Computed values

Q: What does HSE06 give for chalcopyrite P2SnZn (I-42d)?
A: The phonon thermal conductivity along a at 300 K from the BTE with HSE06 force constants is 37.24 W/m·K, the lattice thermal conductivity along the b axis at 300 K from the Boltzmann transport equation with HSE06 is 37.24 W/m·K, the component of the lattice thermal conductivity tensor along c at 300 K (DFT-HSE06, BTE) is 39.02 W/m·K, the thermal-conductivity-weighted median phonon mean free path at 300 K from HSE06 BTE calculations is 442.3 nm, the isotopically pure mean κL at 300 K (HSE06, BTE) is 42.63 W/m·K and the fractional four-phonon scattering rate Γ4/Γ_tot of heat-carrying phonons at 300 K from the HSE06 Boltzmann transport equation (BTE) is 12.7 %.
Experimentally, it has a thermal conductivity of 4.2 W/(m K) (polycrystal, 300 K, flash thermal diffusivity).

Q: What does Eliashberg theory (on r²SCAN's linear response, with PBEsol's spin-orbit correction) give for NiAs-type PbPt?
A: The coherence length ξ of the defect-free superconductor from r2SCAN, with any correction for spin-orbit interaction is 244 nm, the λ × mean-squared phonon energy from r2SCAN (SOC correction included, if any) is 57 meV² and the α²F-weighted log-average phonon energy from r2SCAN, including any correction for SOC is 7.3 meV.

Task: estimate the vdW-DF3-opt2 result for Se5Zr (Cmcm).
Answer: formation energy -0.7 eV per atom

Q: What does Eliashberg theory (on r²SCAN's linear response, with PBEsol's spin-orbit correction) give for CuIr2Si3Sr2 (Amm2)?
A: The Sommerfeld constant from r2SCAN with any spin-orbit coupling correction included is 9.37 mJ/(mol K²), the anisotropic Eliashberg Tc with the r2SCAN functional (incl. SOC correction, if any) is 0.0 K, the λep is 0.30, the isotropic Migdal–Eliashberg critical temperature is 0.0 K, the λ × mean-squared phonon energy from r2SCAN (SOC correction included, if any) is 211 meV² and the α²F-weighted log-average phonon energy from r2SCAN, including any correction for SOC is 20.7 meV.

Task: estimate the r²SCAN+rVV10 result for the (11-1) surface of LiO7P2V (P21) (remark: may be polar).
Answer: E_surf 1.1 J/m²

Q: What does r²SCAN give for the (100) surface of epsilon-Ag2O11V4?
A: The VBM depth below vacuum is 6.7 eV.

Q: What does DD-r²SCANH with spin-orbit coupling give for Hf2O7Y2 pyrochlore?
A: The minimum direct energy gap less the fundamental gap with the dielectric-dependent hybrid DD-r²SCANH is 0.00 eV.

Q: What does Meep, on r²SCAN give for BGe3Nb5 (P63/mcm)?
A: The wire-grid extinction ratio (ER) at λ = 365 nm is 31.9 dB and the transmittance of the wire-grid polariser at a wavelength of 365 nm is 65 %.

Task: estimate the r²SCAN result for Mn2Fe5 (P-1).
Answer: mean atomic volume 12 Å³/atom

Q: What does phonons alone in PBEsol, at 300 K give for CuGeZr4 (I422)?
A: The electron mean free path at 300 K is 2.1 nm.

Task: estimate the r²SCAN result for Ba4SrHf5O15 (R-3m).
Answer: B0 172 GPa

Q: What does r²SCAN+rVV10 give for B2 PdSc?
A: The B0 is 126 GPa.

Q: What does r²SCAN+rVV10 give for AuCa (Cmcm)?
A: The ratio of the second-largest to the largest principal plasma energy is 0.74, the fraction of incident solar radiation absorbed by a flat surface is 39 %, the luminous transmittance in daylight (10 nm film) is 52 %, the plasmonic figure of merit −ε′/ε″ at 1550 nm is 0.65, the R(1550 nm) is 77 % and the ΔR between polarizations at 1550 nm is 19 points.

Task: estimate the Boltzmann equation in r²SCAN result for AsSc3Te3 (P21/m) (temperature: 300) (remark: without scattering by electrons).
Answer: directionally averaged lattice thermal conductivity κL at 300 K from the r2SCAN phonon BTE 3.41 W/m·K, r2SCAN phonon thermal conductivity κph in the direction of poorest heat conduction at 300 K 2.09 W/m·K and r2SCAN anisotropy ratio (max/min) of the lattice thermal conductivity κL at 300 K 2.44

Task: estimate the r²SCAN+rVV10 result for Ga3AlSb4 (P-43m).
Answer: mean atomic volume 29 Å³/atom

Q: What does r²SCAN's bands with HSE06's correction to the gap (with spin-orbit coupling) give for Al2MgTe4 (I-4) (temperature: 300, carriers: electrons, doping: 19)?
A: The calculated band gap in the presence of spin-orbit coupling is 2.69 eV.

Task: estimate the PBEsol, with HSE06's band energies result for CdZnTe2 (I-42d) (carriers: electrons).
Answer: percentage of n-type resistivity due to acoustic-phonon scattering, rounded to the nearest 5% 0.00 % and HSE06 electron DOS effective mass 0.11 m_0

Task: estimate the Boltzmann equation in r²SCAN, with Na's mass set to 1 result for F3NaPd (Pnma) (temperature: 300, mass of: Na, mass: 1.0).
Answer: r²SCAN BTE mode-averaged phonon linewidth normalized by frequency at 300 K with mass substitution on one element 15.31 %

Q: What does r²SCAN give for Hg3BeTe4 (P-43m)?
A: The calculated minimum direct energy gap is 0.45 eV.

Task: estimate the strained cells' levels (r²SCAN, without spin-orbit coupling) result for CdIn2GeN4 (I-42m).
Answer: conduction-band deformation potential 4.0 eV

Task: estimate the HSE06+D3 result for high-temperature BLaO3.
Answer: mean atomic volume 12 Å³/atom
Measurements on BLaO3 (P21/m) find a volume of 12.86 Å³/atom (diffraction).

Q: What does r²SCAN give for Ge5Te6 (C2/c) (spin-restricted)?
A: The formation energy is 0.0 eV per atom.

Q: What does r²SCAN give for P3Pd7Sr2Zn (I-4m2)?
A: The shear modulus is 44 GPa and the modulus of elasticity is 118 GPa.

Q: What does r²SCAN give for B2 CoFe?
A: The max. atomic moment is 3.09 μ_B, the saturation magnetic polarisation Js is 2.46 T, the absolute value of the spin polarization at EF is 17 % and the E(lowest non-FM order) − E(FM) is 339 meV per magnetic atom.
Experiment gives CoFe (Pm-3m) an ordered moment of 2.9 μB (for Fe, ordered alloy, neutron diffraction and magnetometer) and a saturation magnetisation of 2.433 T (wairauite).